Compound & Space group & Case & experiment & Functional & Volume [Å³/atom] \\
\hline
orthorhombic CeAuSbBi & Pmm2 & - & - & MACE-MPA-0 (machine-learned potential) & 26.1 \\
hexagonal tantalum niobium sulfide TaNbS4 & P-6m2 & (3,3) superlattice & - & r2SCAN+D3(BJ) & 19.2 \\
hexagonal hafnium ruthenium germanide HfRuGe & P-6m2 & - & - & r2SCAN+SOC & 16.5 \\
AgInSTe & R3m & - & - & MACE-MPA-0 (machine-learned potential) & 30.4 \\
hexagonal cobalt molybdenum arsenide CoMoAs2 & P63/mmc & - & - & DFT-r2SCAN & 14.8 \\
stannite copper cadmium germanium sulfide & - & - & Cu2CdGeS4 (Pmn21): volume = 19.85 Å³/atom (diffraction) & PET-OMAD-S (machine-learned potential) & 19.3 \\
monoclinic palladium nickel platinum silicide Pd2NiPtSi2 & P21/m & (2,2) superlattice & - & MACE-MPA-0 (machine-learned potential) & 14.1 \\
monoclinic Pt2SnGeO2 & Pc & (1,1) superlattice & - & MACE-MPA-0 (machine-learned potential) & 15.8 \\
Pd6SeS & Amm2 & 1 + 1 superlattice & - & HISS & 16.1 \\
YSn & Cmcm & - & - & MACE-MPA-0 (machine-learned potential) & 27.7 \\
Ir2Ni4Al2C & P4/mmm & - & - & DFT-r2SCAN & 11.7 \\
orthorhombic Mo-Rh-Ni compound Mo2RhNi & Pmmn & - & - & DFT-r2SCAN & 13.7 \\